DFT results

Compound	Case	experiment	Method	Remark	Highest phonon wavenumber at q = 0 (without LO–TO splitting) [cm⁻¹]
cubic zinc telluride	sheared by +1.5% between the [001] and [110] axes	unstrained ZnTe (zinc blende, F-43m): highest zone-centre phonon 177 cm⁻¹ (single crystal, 300 K, off-resonance Raman)	r2SCAN+D3(BJ)-ATM	without LO-TO splitting	182